| Compound | Symmetry | Case | Method | Result | measured |
|---|---|---|---|---|---|
| RuTe2 | Pa-3 | under an applied pressure of 3 GPa | PET-OMAD-S (machine-learned potential) | volume 21.3 Å³/atom | RuTe2 (Pa-3) at ambient pressure: volume = 21.75 Å³/atom (diffraction) |
| RuCu2Ti | F-43m | - | DFT-PBEsol | density of states within about 0.2 eV of the Fermi level 0.330 states/eV per atom; mean Fermi velocity 3.519 10⁵ m/s | - |
| Zn3Al2Se6 | R3 | - | v2-sregTM | hole mass (harmonic mean over directions) 0.963 m_e | - |
| Ba3Ti2S6 | I4/mmm | - | optB88-vdW | density of states within about 0.4 eV of the Fermi level 0.675 states/eV per atom; spin polarisation near the Fermi level 26.27 %; largest spin moment on one atom 0.330 μB | - |